We ran HSE12 on a (11-20)-oriented surface of ordered Sc0.5Al0.5N [P3m1, #156] (6.6 Å slab) and found that its theoretical energy gap is 3.7 eV.

We ran DFT-PBEsol on a neutral bismuth antisite on the germanium site (Bi_Ge) (site 1 of 2) in Ge2BiSbSe5 [Cm, #8] (36-atom supercell, elemental reference states) and found that its ΔE_f is 0.0 eV.

We ran DFT-PBEsol on Pt4Ni3Sn [I4/mmm, #139] and found that its ΔE_f is -0.2 eV per atom.

When a neutral copper vacancy (V_Cu) in IrCuIn4 [P4/mmm, #123] (24-atom supercell, elemental reference states) is calculated with r²SCAN+rVV10, the ΔE_f is 0.4 eV.

When germanium-site aluminum (Al_Ge) (5-fold site) in Y2CoNi4Ge3 [P-4m2, #115] (site fraction 1/9) is calculated with DFT-PBEsol (remark: doubtful: it relaxed to a cell whose proportions differ from the given one's by over 8%), the DOS within ~0.4 eV of E_F is 0.812 states/eV per atom, the spin polarisation of the electronic states near the Fermi level is -19.53 %, the net spin magnetisation per cell is 6.188 Bohr magnetons and the maximum site-projected spin moment is 1.592 Bohr magnetons.

We ran DFT-r2SCAN on CuCd6InO8 [P-42m] and found that its cell length a is 5.172 Å and its c-axis length is 9.299 Å.

We ran DFT-r2SCAN on Hf3Ni4Si2 [P31m, #157] and found that its cell length a is 6.272 Å and its c-axis length is 3.778 Å.

We ran DFT-HSE06 on a (100)-oriented surface of Pt4Cu3Al [C2/m, #12] (7.9 Å slab) (remark: doubtful) and found that its DOS within ~0.2 eV of E_F is 0.416 states/eV per atom.

When a (001)-oriented surface of Rh4Pd [Immm, #71] (6.7 Å slab) is calculated with DFT-HSE06, the DOS within ~0.2 eV of E_F is 1.194 states/eV per atom.

When B4TeSe3S4 [P1, #1] is calculated with DFT-r2SCAN (remark: doubtful), the average electron effective mass is 2.01 m₀.

We ran DFT-HSE06 on the (100) surface of TiNb2Mo3 [Cmm2] (9.5 Å film) and found that its DOS within ~0.2 eV of E_F is 0.764 states/eV per atom.

When P substituting for Ge in Mg8SiGe3 [Pm-3m] (1 in 6) is calculated with BEEF-vdW, the substitutional energy is -0.4 eV.

When PbZnTe2 [R3m] is calculated with DFT (LDA), the average electron effective mass is 0.19 m₀.

We ran PET-OMat-S+D3(BJ) (machine-learned potential) on a neutral aluminum vacancy (V_Al) (site 2 of 2) in Ga4Al3As7 [C2, #5] (56-atom supercell, elemental reference states) and found that its ΔE_f is 3.2 eV.

We ran DFT-r2SCAN on carbon-site arsenic (As_C) in Sc4C3 [I-43d, #220] (site fraction 1/12) and found that its theoretical widest band gap in the vicinity of the Fermi level is 0.462 eV and its theoretical occupied-unoccupied gap is 0.000 eV.

We ran DFT-r2SCAN on a (100)-oriented surface of ordered In0.25Ga0.75 [I4/mmm, #139] (4.1 Å slab) (remark: doubtful) and found that its workfunction is 4.1 eV.

We ran DFT-r2SCAN on the (100) surface of Hf2IrSi2 [Immm] (7.5 Å film) and found that its workfunction is 4.4 eV.

Experimentally, PbI2 (P63mc) has a volume of 41.84 Å³/atom (diffraction). We ran rev-vdW-DF2 on 4H-PbI2 and found that its atomic volume is 42 Å^3/atom.

When HfTiAuCu [P4mm, #99] is calculated with MACE-MPA-0 (machine-learned potential), the ΔE_f is -0.3 eV per atom.

We ran rMS-RPBEl on a (111) film of VPd3 (about 11 Å thick, with Pt for the outermost Pd) and found that its total magnetic moment per atom is 0.2 Bohr magnetons per atom.

When a neutral yttrium vacancy (V_Y) in Y3NiIn5 [P31m, #157] (periodic cell with 27 atoms) is calculated with r²SCAN+rVV10, the DOS within ~0.4 eV of E_F is 0.422 states/eV per atom.

When a (100)-oriented surface of Fe5Ga [Cmmm, #65] (5.9 Å slab) is calculated with DFT-r2SCAN, the DOS within ~0.2 eV of E_F is 0.671 states/eV per atom, the spin polarisation of the electronic states near the Fermi level is -46.34 % and the maximum site-projected spin moment is 3.020 Bohr magnetons.

When a neutral Sc vacancy in Sc2Au2Zn3 [C2/m] (28-atom cell) is calculated with DFT-r2SCAN, the mean outward NN displacement Δr around the defect is -0.024 Å and the displacement d_max of the most displaced host atom is 0.172 Å.

We ran MACE-MPA-0 (machine-learned potential) on AgBiOSe [P4/nmm] and found that its c44 is 13.00 GPa, its Voigt-Reuss-Hill Poisson ratio ν_VRH is 0.356, its longitudinal sound velocity v_l (polycrystalline) is 3.403 km s⁻¹, its isotropic aggregate V_S is 1.608 km s⁻¹ and its θ_D^el is 200.2 K.

When Ca4Mg2Co3Rh [C2, #5] is calculated with DFT-PBEsol, the energy relative to the composition-weighted average of Ca2MgRh2 and Ca2MgCo2 in their Immm forms is -1.877 meV per atom, the Voigt-Reuss-Hill Poisson ratio ν_VRH is 0.320, the longitudinal sound velocity v_l (polycrystalline) is 4.759 km s⁻¹, the isotropic aggregate V_S is 2.450 km s⁻¹ and the θ_D^el is 299.7 K.

When FrLiTe [P4/nmm, #129] is calculated with r²SCANh, the theoretical energy gap is 2.9 eV.

When selenium-site chlorine (Cl_Se) (next to 1 Cr, 3 Na and 2 Sc) in Na2ScCrSe4 [P2/m, #10] (site fraction 1/16) is calculated with DFT-HSE06, the theoretical occupied-unoccupied gap is 1.268 eV, the net spin magnetisation per cell is 13 Bohr magnetons and the maximum site-projected spin moment is 3.724 Bohr magnetons.

We ran PET-OMat-S (machine-learned potential) on Ni2CuIn [I-4m2, #119] and found that its c44 is 61.11 GPa, its Voigt-Reuss-Hill Poisson ratio ν_VRH is 0.374, its longitudinal sound velocity v_l (polycrystalline) is 4.551 km s⁻¹, its isotropic aggregate V_S is 2.039 km s⁻¹ and its θ_D^el is 288.8 K.

We ran DFT-HSE06 on Mo substituting for Ti in TiRu2Ni2Al3 [Cm] (1 in 4) and found that its DOS within ~0.4 eV of E_F is 0.333 states/eV per atom.

When the (110) surface of Tl4ZrTe4 [C2/m] (12.1 Å film) is calculated with HISS+SOC, the theoretical energy gap is 1.4 eV.

When Mg3CdHgSeTe4 [P1, #1] is calculated with DFT-r2SCAN, the ΔE_f is -0.8 eV per atom.

We ran DFT-r2SCAN on a (110)-oriented surface of Sc4AuGa3 [P4/mmm, #123] (9.4 Å slab) and found that its DOS within ~0.2 eV of E_F is 0.762 states/eV per atom.